orthorhombic BaSi2, temperature: 300 by r2SCAN → lattice thermal conductivity in its best direction at 300 K by the Boltzmann equation in r2SCAN 1.60 W/(m K), mean lattice thermal conductivity with one isotope of each element at 300 K by the Boltzmann equation in r2SCAN 1.45 W/(m K), share of the heat-carrying phonons' scattering that is by four-phonon collisions at 300 K by the Boltzmann equation in r2SCAN 5.0 %, free path beyond which half of the heat is carried at 300 K by the Boltzmann equation in r2SCAN 33.9 nm, lattice thermal conductivity along a at 300 K by the Boltzmann equation in r2SCAN 1.29 W/(m K), lattice thermal conductivity along b at 300 K by the Boltzmann equation in r2SCAN 1.60 W/(m K); vs observed: thermal conductivity = 1.38 W/(m K) (polycrystal, 295 K)
Ta2AuAl3 (#194), temperature: 300 by r2SCAN (remark: without scattering by electrons; metallic, and in good metals electrons carry most of the heat; the lattice part leaves out scattering by electrons, so may be too high) → lattice thermal conductivity in its best direction at 300 K by the Boltzmann equation in r2SCAN 13.71 W/(m K), mean lattice thermal conductivity with one isotope of each element at 300 K by the Boltzmann equation in r2SCAN 11.43 W/(m K), lattice thermal conductivity along a at 300 K by the Boltzmann equation in r2SCAN 10.29 W/(m K), lattice thermal conductivity along b at 300 K by the Boltzmann equation in r2SCAN 10.29 W/(m K), lattice thermal conductivity along c at 300 K by the Boltzmann equation in r2SCAN 13.71 W/(m K)